crystal, space group, experiment, theory, remark, atomic volume [Å³/atom]
Au8NbTi, P4/m, -, DFT (PBEsol), -, 16.7
W2SrBaO8, I-4, -, WC, -, 15.5
Ti7ZrSe8, Cm, -, DFT (PBEsol), -, 17.2
ErCo2Si2, I4/mmm, "volume 14.56 Å³/atom (295 K, diffraction)", MACE-MPA-0 (machine-learned potential), -, 14.5
SrTiIr, P4/nmm, -, PET-OMAD-S (machine-learned potential), -, 23.9
Mg2MnCoNi4N2, I4/mmm, -, r2SCAN meta-GGA, not the ground state, 11.2
barium iridate, P6_3mc, BaIrO3 (Pm-3m): volume 13.79 Å³/atom (diffraction), r2SCAN meta-GGA, -, 14.9
In5As4Sb, I-4, -, r2SCAN meta-GGA, -, 29.8
Sn2SrBa3O8, Amm2, -, rigid-ion Morse (force field), -, 16.0
CoFeMn2C4, C2, -, DFT (PBEsol), -, 9.5
Zn3Ca4, Fmmm, -, DFT (PBEsol), -, 26.5
GaCo3Fe2, P2/m, -, MACE-MPA-0 (machine-learned potential), -, 11.8
La5YP2S4, P1, -, PET-MAD-S 1.6 (machine-learned potential), -, 25.5
TaRh2Al, I4/mmm, -, DFT (PBEsol), -, 14.6
SnFrTe3, P-1, -, PET-MAD-S 1.6 (machine-learned potential), -, 45.2
Ta4AlGe, I422, -, r2SCAN+D3(BJ), -, 16.6
cobalt, R-3m, "Co (Fm-3m): volume 11.13 Å³/atom (291 K, diffraction)", MEAM (force field), -, 11.4
Lu2Sc4Al2N, I4/mmm, -, r2SCAN meta-GGA, -, 20.3
GaCu2AuTe4, Amm2, -, HISS, -, 27.1
CoNiB2, C2/m, -, PET-OMat-S (machine-learned potential), -, 7.9
Al6Cu2Ir5Co, Pm, -, MACE-MPA-0 (machine-learned potential), -, 14.0
Cs2MgFeH6, P-3m1, -, r2SCAN meta-GGA, -, 16.4
SnSi3S6, R3, -, r2SCAN+rVV10, -, 21.5
VTiN, P2_1/c, -, r2SCAN meta-GGA, -, 11.2
Ca2Rh6B, Fm-3m, -, DFT (PBEsol), -, 14.7
Co5TaTi4, P4/mmm, -, DFT (PBEsol), -, 12.8
CdSnS2, P-3m1, -, r2SCAN meta-GGA, -, 22.8
In2Bi2Sb2Se9, C2/m, -, r2SCAN+D3(BJ), -, 27.3
HfEuS3, Pnma, -, DFT (PBEsol), -, 21.6
Zn2Au2LaMg, C2/m, -, vdW-DF3-opt1, -, 20.0
PtGeS, Pca2_1, -, r2SCAN meta-GGA, -, 17.1
YCrO4, I41/amd, volume 13.17 Å³/atom (diffraction), DFT (PBEsol), -, 13.0